Computed values

r2SCAN gives Ruddlesden-Popper Ba2ZrO4 an electronic permittivity of 4.16.
the Bethe-Salpeter equation (on r²SCAN's bands) predicts that anti-CdCl2-type cesium oxide has a binding energy of the lowest singlet exciton by the Bethe-Salpeter equation of 0.358 eV, a height of the first bright exciton above the lowest singlet of 0.000 meV, a total oscillator strength of the first bright exciton of 0.76 per nm³, a best-polarised oscillator strength of the first bright exciton of 1.1 per nm³ and a height of the lowest singlet exciton above the lowest triplet of 15.8 meV.
DD-r²SCANH with spin-orbit coupling predicts that BaTiB2O6 in Cm has a calculated band gap of 7.00 eV.
PBEsol gives NbCoP2 in P-6m2 a net moment of 0.00 μB/atom.
r2SCAN predicts that Zn2AlSbN4 in Pmn21 has a density of 5.72 g/cm³, an energy above competing phases of 36 meV/atom and a cohesive energy of 3.92 eV/atom.
r2SCAN gives K3MoN3 in C2/m an energy of formation of -0.49 eV/atom.
HSE06 gives NaLi3S2 in Pmc21 a calculated least direct gap of 4.67 eV.
r²SCAN+rVV10 predicts that NaInGeTe4 in I-4 has a calculated Kane energy of the transition across the least direct gap of 0.06 eV.
r2SCAN gives YPd2Be3 in P6/mmm a net moment of 0.00 μB/atom.
r2SCAN gives BaMgHg in P4/nmm a share of sunlight that a flat surface absorbs of 38 %, a plasmonic quality −ε1/ε2 at 532 nm of 0.07, a reflectance at 532 nm of 48 %, a transmittance of daylight through a film 10 nm thick of 38 % and a contrast of the reflectance between polarisations at 532 nm of 7 points.
r2SCAN gives VBO4 in I-4 a calculated least direct gap of 3.31 eV.
r2SCAN gives La2Hg2Cd12Zn3 in C2/m a density of 9.00 g/cm³, an energy above competing phases of 34 meV/atom, a cohesive energy of 1.60 eV/atom and a states at Fermi level of 0.27 per eV per atom.
r2SCAN gives calcium magnesium nitride (CaMg2N2) in P-3m1 a density of 2.97 g/cm³, an energy above competing phases of -48 meV/atom and a cohesive energy of 4.00 eV/atom.
r²SCAN+rVV10 gives PbI2 in Pn-3m a density of 4.41 g/cm³, an energy above competing phases of 299 meV/atom and a cohesive energy of 2.44 eV/atom. Experimentally, PbI2 (P-3m1) has a cohesive energy of 2.02 eV per atom (heats of formation). Experimentally, PbI2 (hexagonal, layered, P-3m1) has a density of 6.2 g/cm³.
r2SCAN predicts that SrBiO2Cl in Cmcm has a net moment of 0.00 μB/atom.
r2SCAN gives metaboric acid (HBO2) in Pmn21 an energy of formation of -1.86 eV/atom. Experimentally, HBO2 (orthorhombic, Pnma) has a formation enthalpy of -788.76 kJ/mol, or -2.0437 eV/atom (298 K).
r2SCAN predicts that TaSbO4 in P21/c (remark: without LO-TO splitting) has a top optical phonon of 817 cm-1.
linear response in PBEsol predicts that B1 zirconium nitride has an electron-phonon coupling λ of 0.68. In experiments on ZrN (Fm-3m), the electron–phonon coupling constant is 0.6266 (by McMillan's formula).
PBEsol predicts that Pd2HgZn in P4/mmm has a phonon-limited resistivity at 300 K along the best direction of 3.16 μΩ cm, a ratio of the highest to the lowest resistivity by direction of 1.60, a phonon-limited resistivity at 77 K by Ziman's formula of 0.81 μΩ cm, a rise of the phonon-limited resistivity with temperature at 300 K of 0.35 % per K, a Drude lifetime of the electrons at 300 K of 26.5 fs and a plasma energy in PBEsol of 6.63 eV.
HSE06 gives Li2BaGeO4 in I-42m an energy of formation of -2.25 eV/atom.
a learned potential, Reuss's bound at 300 K, on a structure that the potential relaxed and DFT didn't gives Y2ScIr in Pnma a Reuss bulk modulus at 300 K by a learned potential of 71.3 GPa.
PBEsol gives BaTlPb in P3m1 a volume of 35.6 Å³/atom.
r2SCAN predicts that WNiB2 in Pmma has an energy of formation of -0.23 eV/atom.
r²SCAN+rVV10 gives tungsten dioxydiiodide (WO2I2) in C2/c an energy of formation of -1.35 eV/atom.
r2SCAN predicts that Pr3Ga5O12 in Ia-3d has a density of 6.40 g/cm³ and an energy above competing phases of -18 meV/atom. Experiment gives it a density of 6.4 g/cm³ (garnet).
r²SCAN+rVV10 gives KBr3 in P3121 a calculated band gap of 2.53 eV.
r²SCAN, for the best-conducting or the mean polarisation gives Th2SiP in R-3m an energy of the lowest plasmon for the best-conducting or the mean polarisation of 1.01 eV.
HSE06 predicts that In2ZrBr6 in Fm-3m has a calculated band gap of 3.32 eV.
r²SCAN+rVV10 gives Rb3TaO4 in Cm (remark: without LO-TO splitting) a top optical phonon of 854 cm-1.
PBEsol predicts that HfTi2C in Cmmm has a calculated band gap of 0.00 eV.
phonons alone in r²SCAN, at 300 K gives LiSn3 in I4/mmm a mean free path of electrons at 300 K in r2SCAN of 4.1 nm.
r2SCAN predicts that Ru3B4 in P63/mmc has an energy of formation of -0.36 eV/atom.